Calculated properties

crystal  symmetry  system  experimental value  method  result
SrCoSi3  I4mm  compare: mixture  -  LDA against the same mixture  energy above the competing phase assemblage in the local-density approximation 45 meV per atom
orthorhombic ZrCuCsS3  Cmcm  -  band gap = 1.42 eV (diffuse reflectance)  HSE06  theoretical band-gap energy 1.52 eV
trigonal SnAg2Br6  P-31m  -  -  r2SCAN+rVV10  E_f -0.61 eV per atom
rhombohedral Ca2NI  R-3m  -  -  r2SCAN+rVV10  net spin moment 0.00 μB per atom